{"formula": "TiO2", "sg": "P42/nmc", "lab value": "TiO2 (anatase, I41/amd): smallest direct gap = 3.98 eV (experiment quoted from earlier work)", "xc": "MS2", "theoretical smallest direct gap [eV]": 2.959}
{"formula": "defect chalcopyrite mercury selenogallate", "sg": "I-4", "xc": "r2SCAN", "E_f [eV per atom]": -0.60}
{"formula": "AlB3N3Sb", "sg": "Pmm2", "xc": "vdW-DF-C09", "E_f [eV per atom]": -0.26}
{"formula": "strontium hafnium tin oxide Sr2HfSnO6", "sg": "P4/mmm", "xc": "PBE", "direction-averaged hole mass mh (harmonic mean) [m_e]": 1.292}
{"formula": "WZrS4", "sg": "P-3m1", "xc": "PBE+D3(BJ)", "theoretical energy gap [eV]": 0.00}
{"formula": "cadmium thiochromite thiospinel", "case": "in the ferromagnetic phase", "lab value": "CdCr2S4 (normal cubic spinel, Fd-3m): ordered moment = 3 μB (single crystal, for Cr, 2 K, SQUID magnetometry)", "xc": "LAK", "maximum site-projected spin moment [μB]": 3.064}
{"formula": "InGaCuO4", "sg": "R3m", "case": "-1.5% uniaxial strain along [11-20]", "xc": "r2SCAN+D4", "magnetic moment [μ_B/atom]": 0.14}
{"formula": "hafnium zirconium titanium nitride Hf2ZrTi3N6", "sg": "Cm", "case": "+1% equibiaxial strain in (001)", "xc": "PBEsol", "mean atomic volume [Å3/atom]": 10.7}
{"formula": "lutetium orthoaluminate", "sg": "Imma", "xc": "LAK", "remark": "doubtful: it includes the strain energy of another functional's geometry", "E_f [eV per atom]": -3.58}
{"formula": "intermetallic La5Co2Al2Sn", "sg": "Cmcm", "xc": "PBE", "lattice constant a [Å]": 14.31, "lattice parameter b [Å]": 6.807, "cell length c [Å]": 10.81}
{"formula": "BrCuTe2", "case": "sheet", "xc": "LAK", "VBM depth below vacuum [eV]": 5.16}
{"formula": "lithium tantalum osmium selenide Li2TaOsSe6", "sg": "R3", "xc": "PBEsol", "mass per unit volume [g/cm^3]": 7.243, "average nearest-neighbour interatomic distance [Å]": 2.484, "lattice constant a [Å]": 6.453, "cell length c [Å]": 16.38, "average Se-site bond length (3 nearest neighbors) [Å]": 2.507}
{"formula": "rocksalt scandium mononitride", "xc": "PBEsol", "electronic density of states near the Fermi level (within about 0.2 eV) [states/eV per atom]": 0.029, "GH [GPa]": 167.5, "aggregate Young's modulus Y (VRH) [GPa]": 398.6, "stiffness matrix element C11 [GPa]": 430.3, "stiffness matrix element C12 [GPa]": 106.0, "stiffness matrix element C44 [GPa]": 171.2}
{"formula": "Br2I2PbSn", "sg": "Pm", "case": "+0.8% equibiaxial strain in (001)", "xc": "rev-vdW-DF2", "maximum distance from Sn to its first-shell neighbors [Å]": 3.236, "perpendicular strain ε⊥ along the (001) normal [%]": -0.825}
{"formula": "yttrium monoaluminate", "sg": "R-3c", "xc": "LDA", "electron effective mass m* [m_e]": 1.05}
{"formula": "CsCl-type rubidium chloride", "case": "+0.5% equibiaxial strain in (110)", "xc": "PBEsol", "remark": "doubtful", "direction-averaged hole mass mh (harmonic mean) [m_e]": 1.387}
{"formula": "silver copper mercury iodide AgCuHgI4", "sg": "P222", "case": "+2% equibiaxial strain in (001)", "xc": "PBE", "mean atomic volume [Å3/atom]": 38.2}
{"formula": "Cd4Hg2S5Se", "sg": "P3m1", "case": "+3% equibiaxial strain in (11-20)", "xc": "revPBE+D3(BJ)", "remark": "doubtful: it includes the strain energy of another functional's geometry", "strain energy [meV atom⁻¹]": 8.229}
{"formula": "chromium disulfide", "sg": "P-3m1", "case": "uniaxial [1-100] strain of -1.2%", "xc": "LDA", "magnetic moment [μ_B/atom]": 0.68}
{"formula": "C2HfN3Nb4", "sg": "R3m", "case": "+1.6% equibiaxial strain in (0001)", "xc": "PBEsol", "lattice constant a [Å]": 3.183, "cell length c [Å]": 37.95, "mass per unit volume [g/cm^3]": 9.218, "average nearest-neighbour interatomic distance [Å]": 2.212, "shortest N nearest-neighbour distance [Å]": 2.181, "maximum distance from N to its first-shell neighbors [Å]": 2.277}
{"formula": "Hf3Zr3Al6C10", "sg": "P-3m1", "xc": "PBEsol", "lattice constant a [Å]": 3.324, "cell length c [Å]": 27.39, "mass per unit volume [g/cm^3]": 6.914, "average nearest-neighbour interatomic distance [Å]": 2.131, "shortest Al nearest-neighbour distance [Å]": 1.919, "maximum distance from Al to its first-shell neighbors [Å]": 2.051}
{"formula": "intermetallic TiTa", "sg": "Cmmm", "case": "+1% equibiaxial strain in (010)", "xc": "LDA", "N(EF) [states/eV per atom]": 1.863, "mean Fermi speed [10⁵ m/s]": 3.417}
{"formula": "Bi3O14PSi2", "sg": "P1", "xc": "revPBE+D3(BJ)", "remark": "doubtful", "direction-averaged hole mass mh (harmonic mean) [m_e]": 3.340}
{"formula": "Ge5Si4Sn", "sg": "I-4m2", "case": "-1.2% equibiaxial strain in (001)", "xc": "PBE", "direction-averaged hole mass mh (harmonic mean) [m_e]": 0.097, "strain energy [meV atom⁻¹]": 2.731, "average of the two in-plane principal stresses (tension taken as positive) [GPa]": -1.591}